Computed values

BaAl2HfO6 (R32); HSE03; calculated smallest direct gap: 4.564 eV
Gd2Fe15Co2 (R-3m); PBE+U; lattice constant a: 8.478 Å; lattice constant c: 12.45 Å
B2 TaRu; DFT (PBEsol); density of states within about 0.2 eV of the Fermi level: 1.484 states/eV per atom
GaAlS3 (R32); MACE-MPA-0+D3(BJ) (machine-learned potential); bulk modulus: 100 GPa
ordered PbHf0.5Ti0.5O3 (Pmm2), +1.6% isotropic strain within the (001) plane; PBE+U (remark: doubtful); hole mass (harmonic mean over directions): 0.591 m_e
Ni (Im-3m); DFT (PBE) (remark: doubtful: the cell is unstable against strain in DFT); elastic constant C11: 142.1 GPa; elastic constant C12: 212.1 GPa; elastic constant C44: 152.5 GPa
B2 IrAl (Pm-3m); DFT-LDA; density: 13.88 g/cm³; mean distance to the nearest neighbour: 2.573 Å; lattice constant a: 2.971 Å; mean distance from the Ir site to its 8 nearest neighbours: 2.573 Å [experiment: density 13.709 g/cm³ (X-ray), a = 2.988 Å (polycrystal, X-ray diffraction)]
Zr2VN (P63/mmc), keeping the Zr2AlN lattice; DFT (PBEsol); magnetic moment: 0.37 μB/atom
CuAl2-type CrSb2, ferromagnetic order; DFT (PBE); calculated band gap: 0.00 eV [experiment: CrSb2 (orthorhombic marcasite, Pnnm): band gap 0.14 eV (electrical resistivity)]
Cs2SeBr6 (Fm-3m), -1.2% uniaxial strain along [111]; DFT (PBEsol); static dielectric constant: 8.1
antiperovskite Mn3PdN (Pm-3m), ferromagnetic order; HSE06 hybrid DFT; calculated band gap: 0.00 eV
LiPb (P-6m2); revTPSS; density of states within about 0.2 eV of the Fermi level: 0.352 states/eV per atom